DFT results

WSSe in P-3m1 (+2% uniaxial strain along [11-20]) was studied in GFN1-xTB (tight binding), where its direction-averaged hole mass mh (harmonic mean) equals 0.692 m_e, its elastic strain energy equals 3.920 meV per atom and its uniaxial stress σ (positive in tension) equals 3.415 GPa.
Within r²SCAN, α-tungsten trioxide in P4/ncc is found to have a density of 7.079 g/cm3, a mean nearest-neighbour (NN) spacing of 1.830 Å, a lattice parameter a of 5.245 Å, a lattice constant c of 7.909 Å and a shortest interatomic distance involving W of 1.757 Å. Experimentally, it has a = 5.288, c = 7.863 Å (diffraction). Experimentally, WO3 (P21/c) has a density of 7.16 g/cm³.
Within PBEsol, B3 zirconium carbide is found to have an atomic volume of 16.0 Å³ per atom. In the lab, ZrC (Fm-3m) shows a volume of 12.98 Å³/atom (298 K, diffraction).
perovskite rubidium manganese fluoride in Pm-3m was studied in RPBE, where its highest spin magnetic moment among all atomic sites equals 4.509 Bohr magnetons.